We ran rSCAN on rhombohedral ordered W0.8Mo0.2 [R-3m, no. 166] ((0001) in-plane biaxial strain of +2%, no out-of-plane cell relaxation) and found that its calculated band gap is 0.00 eV.

We ran PBE+U on rhombohedral Zr2Fe2AsI [R3m, no. 160] and found that its calculated band gap is 0.65 eV.

We ran LDA on Sb [Im-3m] and found that its density of electronic states g(E) within roughly 0.2 eV on either side of the Fermi level is 0.605 states/eV per atom, its mean Fermi speed is 14.63 10⁵ m/s and its ΔE relative to R-3m is 244.3 meV per atom.

When monoclinic PtPd2Ni5Si8 [Pm, no. 6] (-3% (100) biaxial strain) is calculated with PBEsol, the a-axis lattice constant is 5.471 Å, the unit-cell parameter b is 3.288 Å, the unit cell dimension c is 11.15 Å, the density ρ is 7.667 g cm⁻³, the average nearest-neighbor distance is 2.293 Å and the minimum first-shell distance around Pt is 2.371 Å.

When hexagonal calcium hydride is calculated with PET-MAD-S 1.6 (machine-learned potential), the average volume per atom is 11.1 Å³ per atom. Measurements on CaH2 (Pnma) find a volume of 12.23 Å³/atom (293 K, diffraction).

We ran GFN1-xTB (tight binding) on rhombohedral CuAgBr2 [R3m, no. 160] (-3% [0001] uniaxial strain) and found that its average volume per atom is 27.6 Å³ per atom.

When L12 MnNi3 [Pm-3m] is calculated with PBEsol, the a-axis lattice constant is 3.504 Å, the density ρ is 8.916 g cm⁻³ and the average nearest-neighbor distance is 2.478 Å. Experiment gives it a = 3.58 Å (cP4).

When monoclinic ordered Hf0.5Zr0.5O2 [Pc, no. 7] (under 3 GPa pressure) is calculated with r2SCAN, the calculated band gap is 4.30 eV.

We ran r²SCAN+D3(BJ) on tetragonal MgSn5O6 [P4mm, no. 99] and found that its average volume per atom is 17.3 Å³ per atom.

When trigonal Sc2Ge2S5 [P-3m1, no. 164] is calculated with LDA, the directionally averaged hole effective mass (harmonic mean) is 0.536 m0.

We ran HSE06@PBE on hexagonal GaBNAs [P-6m2, no. 187] (+2% [11-20] uniaxial strain) and found that its calculated minimum direct band gap is 1.245 eV.

We ran PBE on monoclinic ordered AlP0.5As0.25Sb0.25 [Cm, no. 8] (+1.5% [010] uniaxial strain) and found that its largest Sb–ligand distance in the first coordination shell is 2.660 Å and its mean ε_trans is -0.366 %.

We ran revPBE on In [R-3m] (remark: doubtful) and found that its density of electronic states g(E) within roughly 0.4 eV on either side of the Fermi level is 0.489 states/eV per atom.

When cubic actinium dihydride (AcH2) [Fm-3m, no. 225] (-1.5% [111] uniaxial strain) is calculated with SevenNet-l3i5 (machine-learned potential), the average volume per atom is 17.1 Å³ per atom.

When hexagonal ZnCo6P4 [P-6m2, no. 187] is calculated with LDA, the density of electronic states g(E) within roughly 0.4 eV on either side of the Fermi level is 0.575 states/eV per atom.

We ran r2SCAN on BiTaO4 [Cmmm] and found that its calculated minimum direct band gap is 2.181 eV. In experiments on BiTaO4 (P-1), the band gap is 2.77 eV (powder, UV-visible diffuse reflectance).

We ran r2SCAN on trigonal Ga2NP [P3m1, no. 156] and found that its density of electronic states g(E) within roughly 0.2 eV on either side of the Fermi level is 0.064 states/eV per atom.

When WPH [P-6m2] is calculated with rev-vdW-DF2, the density ρ is 10.56 g cm⁻³, the average nearest-neighbor distance is 2.127 Å, the a-axis lattice constant is 3.047 Å, the unit cell dimension c is 8.446 Å and the average of the 3 shortest interatomic distances from the H site is 1.902 Å.

When hexagonal Mn6AlBSb [P-6, no. 174] (moments aligned ferromagnetically) is calculated with PBE, the magnetization M is 1.18 Bohr magnetons per atom.

We ran LDA on GaBN2 [P3m1] (remark: without LO-TO splitting) and found that its top zone-centre optical mode is 1095 1/cm.

When cubic Cu4Ti3Al [Im-3m, no. 229] is calculated with LDA, the density of electronic states g(E) within roughly 0.2 eV on either side of the Fermi level is 0.899 states/eV per atom.

We ran PBEsol on TaTiN2 [P-6] (-0.75% biaxial strain in the (0001) plane) and found that its calculated band gap is 0.00 eV.

We ran optB88-vdW on rhombohedral ordered Ge0.125Si0.875 [R3, no. 146] (+1.6% (0001) biaxial strain) (remark: doubtful) and found that its density of electronic states g(E) within roughly 0.2 eV on either side of the Fermi level is 0.093 states/eV per atom.

When tetragonal NaCu4Se3 [P4/mmm, no. 123] is calculated with PET-OMAD-S (machine-learned potential), the average volume per atom is 17.7 Å³ per atom.